Calculations on InGa$_{2}$AlO$_{6}$ in Cm, No. 8 with MACE-MPA-0 (machine-learned potential) yield an E$_{form}$ of -2.1 eV atom⁻¹. Calculations on AlB$_{3}$N$_{4}$ in Imm2, No. 44 with HSE06@PBE yield a theoretical bandgap of 3.9 eV. With GGA-PBEsol, we obtain for lithium indium sulfide in P3m1, No. 156 a lowest optical-branch frequency at the BZ center (negative for an imaginary mode) of 54.65 cm^-1. With revPBE, we obtain for HfCrC in P3m1, No. 156 a density of states N(E) averaged over approximately E$_{F}$ ± 0.2 eV of 0.899 states/eV per atom, a Fermi velocity averaged over the Fermi surface of 2.193 10⁵ m/s, a near-E$_{F}$ spin polarization of -25.72 % and a largest local magnetic moment (spin contribution) of 1.075 μ_B. Calculations on TiSnSi$_{2}$O$_{8}$ in P$\bar{4}$m2, No. 115 with GGA-PBEsol (remark: doubtful) yield a CBM effective mass of 1.15 m₀. Calculations on K$_{6}$TaNbO$_{16}$ in C2, No. 5 ((001) biaxial strain, ε = -1%) with MACE-MPA-0+D3(BJ) (machine-learned potential) yield an atomic volume of 16 Å³/atom. Calculations on Zr$_{3}$VB$_{4}$ in Pm, No. 6 with PET-OMat-S (machine-learned potential) (remark: without LO-TO splitting) yield a highest Γ-point phonon frequency of 752 cm^-1. Calculations on ordered Mg$_{0.5}$Zn$_{0.5}$O in Pmmn, No. 59 ((010) in-plane biaxial strain of +2%, no out-of-plane cell relaxation) with PET-OMat-S (machine-learned potential) yield a strain-induced change in total energy of 7.984 meV atom⁻¹ and a mean in-plane normal stress in the tension-positive convention of 6.131 GPa. Calculations on InTe in Fm-3m with GGA-PBEsol (remark: without LO-TO splitting) yield a highest Γ-point phonon frequency of 90 cm^-1. Calculations on AsGa$_{2}$AlN$_{4}$ in Pm, No. 6 with PET-OMAD-S+D3(BJ) (machine-learned potential) yield a Hill shear modulus of 70.61 GPa and a Young's modulus (Voigt–Reuss–Hill average) of 182.8 GPa. With rev-vdW-DF2, we obtain for PtAu3 in Pm-3m (on the lattice of Ru3Pt) a theoretical bandgap of 0.0 eV. Calculations on Ga$_{3}$AlP$_{3}$Sb in P3m1, No. 156 (fixed Ga$_{3}$AlAs$_{3}$Sb cell) with HSE06 (remark: doubtful: the step to a band edge, which was taken from another method's bands, may not hold here) yield a theoretical bandgap of 0.0 eV. Calculations on MnCoNiSi in F$\bar{4}$3m, No. 216 with r²SCAN yield a total magnetic moment per atom of 1.5 μB/atom. Calculations on Sn$_{2}$Si in Imma, No. 74 (under uniaxial strain of +1% in the [010] direction) with r²SCAN yield a density of states N(E) averaged over approximately E$_{F}$ ± 0.2 eV of 0.057 states/eV per atom, a strain-induced change in total energy of 0.824 meV atom⁻¹ and a uniaxial stress (tension positive) of 0.886 GPa. With GFN1-xTB (tight binding), we obtain for WZ indium(III) phosphide ((0001) biaxial strain, ε = -2%) an atomic volume of 26 Å³/atom. In experiments on unstrained InP (F-43m), the volume is 25.27 Å³/atom (diffraction). Calculations on RuNiCu$_{2}$ in R3m, No. 160 with PW91 yield a density of states N(E) averaged over approximately E$_{F}$ ± 0.2 eV of 0.999 states/eV per atom and a Fermi velocity averaged over the Fermi surface of 3.238 10⁵ m/s. Calculations on YIn$_{2}$GaO$_{6}$ in R3, No. 146 with MACE-MPA-0+D3(BJ) (machine-learned potential) yield a lowest optical-branch frequency at the BZ center (negative for an imaginary mode) of 132.6 cm^-1. Calculations on Cr$_{2}$Fe$_{2}$C in P4/mmm, No. 123 with GGA-PBE (remark: doubtful) yield an a-axis length of 3.667 angstrom, a cell length c of 3.833 angstrom, a volumetric mass density of 7.334 g cm⁻³ and a ⟨d$_{NN}$⟩ of 2.002 angstrom. Calculations on Pd$_{3}$Bi$_{2}$S$_{2}$ in R$\bar{3}$m, No. 166 (+1.2% [0001]/[1$\bar{1}$00] shear strain) with SevenNet-0 (machine-learned potential) yield a strain-induced change in total energy of 0.134 meV atom⁻¹ and a shear stress of 0.166 GPa. With PET-OMat-S (machine-learned potential), we obtain for HfZr2VN4 in Pmm2 (remark: without LO-TO splitting) a highest Γ-point phonon frequency of 566 cm^-1. With GGA-PBEsol, we obtain for NiNbO$_{4}$ in Immm, No. 71 (fixed FeNbO$_{4}$ cell) a density of states N(E) averaged over approximately E$_{F}$ ± 0.4 eV of 0.457 states/eV per atom and a largest local magnetic moment (spin contribution) of 0.631 μ_B. With LDA, we obtain for scandium aluminate in P6$_{3}$/mmc, No. 194 a static relative permittivity of 17. With GGA-PBE, we obtain for Bi3Sb2Te5 in R-3m (at 4.5 GPa) (remark: doubtful: it relaxed to a cell whose proportions differ from the given one's by over 8%) an atomic volume of 31 Å³/atom. With GGA-PBEsol, we obtain for Cs2PdI6 in I4/mmm (-1% isotropic strain within the (001) plane) a lowest optical-branch frequency at the BZ center (negative for an imaginary mode) of 12.81 cm^-1. With GFN1-xTB (tight binding), we obtain for tungsten trisulphide in Pm$\bar{3}$m, No. 221 ((111) biaxial strain, ε = -1.2%) an atomic volume of 25 Å³/atom. Calculations on CdZn$_{2}$Te$_{3}$ in C222$_{1}$, No. 20 with GGA-PBE yield a CBM effective mass of 0.07 m₀. With HSE06@PBE, we obtain for low cristobalite (silicon dioxide) (under uniaxial strain of -2% in the [001] direction) a theoretical E$_{g}$^dir of 7.439 eV. Measurements on unstrained SiO2 (P42/mnm) find an optical gap of 8.75 eV (single crystal, 290 K, optical absorption threshold). Calculations on Li2CoV3O10 in Pm with PBE+U yield a largest local magnetic moment (spin contribution) of 2.940 μ_B. With GGA-PBEsol, we obtain for Nb$_{6}$AlSb in Pm$\bar{3}$, No. 200 (under uniaxial strain of +1% in the [111] direction) an atomic volume of 18 Å³/atom. With GGA-PBEsol, we obtain for HfSn$_{3}$O$_{8}$ in I$\bar{4}$2m, No. 121 (fixed HfZr$_{3}$O$_{8}$ cell) a CBM effective mass of 0.23 m₀. Calculations on indium niobate in P$\bar{4}$m2, No. 115 with MACE-MPA-0 (machine-learned potential) yield an atomic volume of 12 Å³/atom. Experimentally, InNbO4 (P2/c) has a volume of 11.96 Å³/atom (diffraction). Calculations on YScInN$_{3}$ in I4mm, No. 107 with GLLB-SC (remark: doubtful) yield a CBM effective mass of 0.24 m₀.